Simulation summary

YInAl$_2$O$_6$ (R32) by MACE-MPA-0 (machine-learned potential) -> C$_{11}$ -120.5 GPa, C$_{12}$ 620.4 GPa, C$_{13}$ 75.18 GPa, C$_{33}$ 295.4 GPa, C$_{44}$ 86.46 GPa
Pd3Nb2Se8 (Pbam) by r2SCANh -> computed electronic band gap 1.1 eV
CsCl-type RhAl by PBE -> atomic volume 14 Å³/atom
TiTaSi$_2$ (R$\bar{3}$m), biaxial ε$_∥$ = -1%, (0001) plane by PBE -> mean density of states in a window of roughly ±0.2 eV centred on E$_F$ 0.610 states/eV per atom, average band velocity magnitude at E$_F$ 4.000 10⁵ m/s, strain energy 1.233 meV/atom, average in-plane stress (tensile positive) -1.134 GPa
NbWTi₂O₈ (#8) by PET-OMat-S (machine-learned potential) (remark: doubtful: it relaxed to a cell whose proportions differ from the given one's by over 8%) -> G$_{VRH}$ 42.15 GPa, Hill Young's modulus E$_H$ 116.6 GPa, ν$_H$ 0.383, v$_L$ (polycrystal) 6.434 km s⁻¹, speed of sound (shear waves, polycrystal) 2.798 km s⁻¹, Θ$_D$ (elastic) 401.6 K
CaMg$_2$Sb$_2$ (P$\bar{3}$m1), biaxial ε$_∥$ = -1.2%, (10$\bar{1}$0) plane by PET-MAD-S 1.6 (machine-learned potential) -> atomic volume 28 Å³/atom; vs lab value: unstrained CaMg2Sb2 (P-3m1): volume = 28.51 Å³/atom (diffraction)
FePSe$_3$ (R$\bar{3}$), biaxial ε$_∥$ = -3.6%, (0001) plane by PBE+D3(BJ) (remark: doubtful) -> strain perpendicular to the (0001) plane 6.751 %
rock-salt ZnO (Fm$\bar{3}$m), biaxial ε$_∥$ = -3%, (110) plane by r2SCAN -> computed electronic band gap 1.4 eV; vs lab value: unstrained ZnO (P63mc): band gap = 3.4 eV (0 K)
MnTiO$_3$-I by WC (remark: not the ground state) -> highest spin moment of any atom 4.389 Bohr magnetons; vs lab value: ordered moment = 4.55 μB (powder, for Mn, 4.2 K, neutron diffraction)
O₆RuSnSr₂ (C2/m), +1% (100) biaxial strain by LDA -> magnetization M 0.2 Bohr magnetons per atom
spinel MgGa2O4 (Fd-3m), +2% biaxial strain in the (001) plane by PBEsol -> computed lowest direct band-gap energy E$_{dir}$ 2.917 eV
ordered PbZr$_{0.5}$Ti$_{0.5}$O$_3$ (R3m) by PBEsol -> atomic volume 13 Å³/atom
CsCl (Pm-3m) by GW (G0W0@LDA) -> computed electronic band gap 7.8 eV; vs lab value: band gap = 8.3 eV
Na$_5$NiF$_8$ (C2/m) by PBE+U -> computed gap between occupied and unoccupied bands at the sampled k-points (may overestimate the band gap, reported as 0 below 0.1 eV) 1.93 eV
beta-quartz SiO$_2$, biaxial ε$_∥$ = -0.8%, (11$\bar{2}$0) plane by HSE06@PBE -> computed lowest direct band-gap energy E$_{dir}$ 7.621 eV; vs lab value: unstrained SiO2 (P42/mnm): optical gap = 8.75 eV (single crystal, 290 K, optical absorption threshold)
VMnFe$_4$ (P$\bar{6}$m2), biaxial ε$_∥$ = +1.5%, (0001) plane by PBEsol (remark: doubtful: the average over energy may be far from the value at the Fermi level itself, and can even change the other way) -> mean density of states in a window of roughly ±0.4 eV centred on E$_F$ 1.359 states/eV per atom, spin polarization around the Fermi energy -0.57 %
AlB2N3 (Cm), -1% uniaxial strain along [001] by PBE -> lowest zone-center optical phonon frequency (negative if imaginary) 159.4 cm-1, average ε$_∞$ 4.825
Ti$_2$SiO (Cmmm) by PBEsol -> atomic volume 14 Å³/atom
VMoSeTe3, sheet, +1.2% biaxial strain in its plane by PBEsol -> nearest-neighbor distance averaged over all atoms 2.595 angstrom, thickness excluding van der Waals radii 3.615 angstrom, shortest V–neighbor distance in the first coordination shell 2.477 angstrom, longest V–neighbour distance in the first coordination sphere 2.698 angstrom
RbAgO (P4/nmm), at the lattice parameters of RbKO by MACE-MPA-0 (machine-learned potential) (remark: without LO-TO splitting) -> highest optical phonon frequency at Γ 513 cm-1
MoCo3 (Pm-3m) by PBEsol -> lowest zone-center optical phonon frequency (negative if imaginary) 174.5 cm-1
TiMoC$_2$ (R$\bar{3}$m) by PBE (remark: doubtful: it includes the strain energy of another functional's geometry) -> heat of formation -0.5 eV per atom
ordered GaP$_{0.25}$As$_{0.5}$Sb$_{0.25}$ (Pm) by PBEsol (remark: without LO-TO splitting) -> highest optical phonon frequency at Γ 339 cm-1
ordered Sn$_{0.5}$Si$_{0.5}$O$_2$ (Cmmm) by LDA -> m$_e$* 0.28 m0
ordered Cd$_{0.875}$Zn$_{0.125}$S$_{0.5}$Te$_{0.5}$ (R3m), +3% uniaxial deformation along [0001], cell otherwise fixed by PBE -> strain energy 6.803 meV/atom, uniaxial tensile stress (negative in compression) 2.409 GPa
TaSbS$_5$ (Pm) by PBEsol -> computed electronic band gap 0.2 eV
Al$_4$NPAs$_2$ (Cm) by PBEsol -> heat of formation -0.5 eV per atom
Th$_3$Si$_2$ (P4/mbm), biaxial ε$_∥$ = -1%, (100) plane by PBEsol -> lowest zone-center optical phonon frequency (negative if imaginary) 64.94 cm-1
VNbC$_2$ (P4/mmm) by PBE -> bulk modulus B$_0$ 296 GPa
ordered Hg$_{0.75}$Cd$_{0.25}$S$_{0.5}$Te$_{0.5}$ (P4/mmm), at 3 GPa by PBE -> unit-cell edge length a 4.101 angstrom, cell length c 11.59 angstrom, calculated density 8.806 g/cc, nearest-neighbor distance averaged over all atoms 2.835 angstrom, shortest S–neighbor distance in the first coordination shell 2.747 angstrom, longest S–neighbour distance in the first coordination sphere 3.047 angstrom
Ti4Si3Ge (Pmmm), +2% biaxial strain in the (010) plane, other dimensions held by PET-OMat-S (machine-learned potential) -> strain energy 12.31 meV/atom, average in-plane stress (tensile positive) 6.224 GPa
LaLuTaNbO$_8$ (P2), biaxial ε$_∥$ = +2%, (010) plane by r2SCAN -> atomic volume 13 Å³/atom